First-principles data

formula  space group  case  method  remark  result  experiment
NiAs-type NiBi  P63/mmc  (10-10) surface, 10.9 Å film  MACE-MPA-0 (machine-learned potential)  -  surface energy 0.70 J/m2  -
L12 Au3Ni  Pm-3m  (111) surface, 6.9 Å film  PBEsol  doubtful  density of states within about 0.2 eV of the Fermi level 0.721 states/eV per atom  -
BeTiCTe  R3m, rhombohedral  -  PET-MAD-S 1.6 (machine-learned potential)  -  volume 16.2 Å³/atom  -
BeZn  R-3m, rhombohedral  -  PBEsol  -  volume 10.9 Å³/atom  -
Ga2AlN3  P3m1, trigonal  under +4.5% of biaxial strain in the (0001) plane ({111} on the underlying cubic axes)  PBEsol  -  calculated widest gap near the Fermi level 1.613 eV; calculated gap between filled and empty levels 1.613 eV  Ga2AlN3 (alloy, P63mc): band gap 4.09 eV (film, photoluminescence peak)
GeSb2Te4 (GST124)  R3m, rhombohedral  2D sheet, 1 layer  rev-vdW-DF2  -  formation energy -0.06 eV/atom  -
Ta2NbN3  P-62c  (10-10) surface, 13.5 Å film  r2SCAN  -  calculated band gap 0.00 eV  -
stumpflite (PtSb)  -  (10-10) surface plane, 11.0 Å film  PBE  -  work function 4.48 eV  -
GeSi8C3  Cm, monoclinic  neutral point defect V_{C} (site 2 of 3), 36-atom cell, from the pure elements  PET-OMat-S (machine-learned potential)  -  formation energy 0.99 eV  -
(110) Ti2ReRu surface  Fm-3m, cubic  4.4 Å film  PBE  -  work function 4.45 eV  -
Al5P2As3  Imm2  (100) surface, 5.9 Å film  PET-OMat-S (machine-learned potential)  -  surface energy 0.81 J/m2  -
HgZrS3  R-3c, rhombohedral  -  WC  -  mean electron effective mass 0.34 m_e  -